{"compound": "Al2Ga2P2AsSb", "space_group": "Cm", "system": "-1.5% biaxial strain in the (100) plane, other dimensions held", "method": "HSE06@PBE", "calculated E_gap [eV]": 1.3}
{"compound": "MoZn3N4", "space_group": "#4", "method": "PET-OMAD-S (machine-learned potential)", "Hill-averaged shear modulus G_H [GPa]": 49.83, "Hill Young's modulus E_H [GPa]": 131.6, "maximum zone-centre vibrational frequency of the computational cell [cm^-1]": 853.2, "total-energy difference E − E(ordered Pmn21) [meV/atom]": 148.7, "Poisson's ratio (Voigt–Reuss–Hill average)": 0.320, "v_L (polycrystal) [km/s]": 5.659}
{"compound": "Ni3MnF8", "space_group": "#10", "system": "-2.4% biaxial strain in the (001) plane", "method": "LDA+U", "magnetization M [μB/atom]": 0.2}
{"compound": "ordered Sn0.4Si0.6C", "space_group": "#156", "method": "optB88-vdW", "average electron effective mass [m0]": 0.39}
{"compound": "TiSSe", "system": "two-dimensional crystal", "method": "r2SCAN", "D(E) averaged from about 0.2 eV below to about 0.2 eV above E_F [states/eV per atom]": 0.199}
{"compound": "Hf5PbBa4O15", "space_group": "#123", "method": "MACE-MPA-0 (machine-learned potential)", "lowest zone-center optical phonon frequency (negative if imaginary) [cm^-1]": -73.21}
{"compound": "ordered W0.5Mo0.5SeTe", "space_group": "#156", "method": "optB88-vdW", "cell volume per atom [Å³ per atom]": 24}
{"compound": "TaInSr2O6", "space_group": "#225", "method": "PBE", "cell volume per atom [Å³ per atom]": 14, "measured": "volume = 13.84 Å³/atom (diffraction)"}